DFT results

formula & space group & case & method & remark & ω_max(Γ) [cm^-1] & expt. \\
\hline
TaNi2 & I4/mmm & - & MACE-MPA-0 (machine-learned potential) & without LO-TO splitting & 215 & - \\
RuNi2Al6 & P-3m1 & - & DFT (LDA) & without LO-TO splitting & 328 & - \\
TaIrCo2 & P4/mmm & - & DFT (LDA) & without LO-TO splitting & 249 & - \\
InGaSb2 & P3m1 & - & DFT-PBEsol & without LO-TO splitting & 203 & - \\
wurtzite CdSe & - & +1% uniaxial strain along [0001] & DFT-PBEsol & without LO-TO splitting & 182 & - \\
HfSSe & - & nanosheet & DFT (LDA) & without LO-TO splitting & 314 & - \\
Al4SbP3 & P-43m & -1% uniaxial strain along [001] & MACE-MPA-0+D3(BJ) (machine-learned potential) & without LO-TO splitting & 403 & - \\
SiNiGe & P6_3/mmc & - & SevenNet-l3i5 (machine-learned potential) & without LO-TO splitting & 274 & - \\
LiScZn4Ge4 & P4mm & - & SevenNet-0 (machine-learned potential) & without LO-TO splitting & 284 & - \\
antiferrodistortive SrTiO3 & - & - & vdW-DF & without LO-TO splitting & 775 & SrTiO3 (cubic perovskite, Pm-3m): highest zone-centre phonon = 546 cm⁻¹ (earlier experimental reports) \\
TiSnSi2O8 & P-4m2 & - & rigid-ion Morse (force field) & without LO-TO splitting & 1044 & - \\
KAuS & Cmcm & -1.6% uniaxial strain along [001] & DFT-PBEsol & without LO-TO splitting & 331 & - \\
InGa2As2Bi & P3m1 & - & PET-OMAD-S (machine-learned potential) & without LO-TO splitting & 241 & - \\
Ba2ZrTiSe6 & P-3m1 & - & PET-OMAD-S (machine-learned potential) & without LO-TO splitting & 318 & - \\
PtCu5Al2 & R-3m & - & PET-OMAD-S (machine-learned potential) & without LO-TO splitting & 290 & - \\
Sr2N & R-3m & +1.6% uniaxial strain along [0001] & PET-OMAD-S (machine-learned potential) & without LO-TO splitting & 347 & - \\
TiAl3-type NbGa3 & - & - & DFT-PBEsol & without LO-TO splitting & 251 & - \\
Pt4Zn3Ge3 & P2/m & - & PET-OMAD-S (machine-learned potential) & without LO-TO splitting & 238 & - \\
HfZrTi2Cr8 & P3m1 & - & PET-OMat-S (machine-learned potential) & without LO-TO splitting & 362 & - \\
AuAlSeTe & R3m & - & SevenNet-0 (machine-learned potential) & without LO-TO splitting & 359 & - \\
3C-GaP & - & - & PW91 & without LO-TO splitting & 344 & highest zone-centre phonon = 365 cm⁻¹ (zincblende, quoted experimental phonon frequency) \\
anti-NiAs-type NbN & - & - & DFT (r2SCAN) & without LO-TO splitting & 664 & - \\
Na2H6SeSO10 & P1 & - & DFT (r2SCAN) & without LO-TO splitting & 3636 & - \\
BaSrZr2O6 & Pmm2 & - & rigid-ion Morse (force field) & doubtful; without LO-TO splitting & 871 & - \\